{"compound": "Ti2NF2I", "space_group": "Pmmm, No. 47", "method": "SevenNet-0 (machine-learned potential)", "minimum optical phonon frequency ω_min at the Γ point (imaginary modes negative) [1/cm]": 76.07}
{"compound": "MoWS2Se2", "space_group": "P3m1, No. 156", "method": "PET-MAD-S 1.6+D3(BJ) (machine-learned potential)", "volume [Å³/atom]": 19.2}
{"compound": "ZnTe", "space_group": "F-43m, No. 216", "system": "-1.5% uniaxial strain along [110]", "method": "bond-order (force field)", "strain energy [meV atom⁻¹]": 1.188, "applied uniaxial stress (σ > 0 for tension) [GPa]": -0.936}
{"compound": "GeBi3SbSe7", "space_group": "P3m1", "method": "rev-vdW-DF2", "E_f [eV per atom]": -0.35}
{"compound": "Sb", "space_group": "Fm-3m, No. 225", "method": "SevenNet-0 (machine-learned potential)", "volume [Å³/atom]": 27.6, "lab value": "volume = 24.49 Å³/atom (diffraction)"}
{"compound": "ZrS2", "space_group": "P-3m1", "system": "-2.25% biaxial strain in the (0001) plane", "method": "PBE+D3(BJ)", "minimum optical phonon frequency ω_min at the Γ point (imaginary modes negative) [1/cm]": 157.8, "orientationally averaged electronic relative permittivity ε_r,∞": 11.23, "lab value": "unstrained ZrS2 (CdI2 type, P-3m1): electronic permittivity = 9.23 (in the basal plane, 298 K, infrared reflectance)"}
{"compound": "Hg2SSe", "space_group": "P-4m2, No. 115", "method": "DFT-PBE", "remark": "doubtful", "elastic stiffness constant C44 [GPa]": 20.40, "ν_VRH": 0.367, "longitudinal wave velocity of the polycrystalline aggregate [km s⁻¹]": 2.960, "transverse sound velocity v_t of the polycrystalline aggregate [km s⁻¹]": 1.356, "Debye temperature derived from elastic moduli [K]": 148.3}
{"compound": "W2Ti", "space_group": "Cmmm, No. 65", "system": "-1.5% biaxial strain in the (001) plane", "method": "DFT-PBE", "volume [Å³/atom]": 15.9}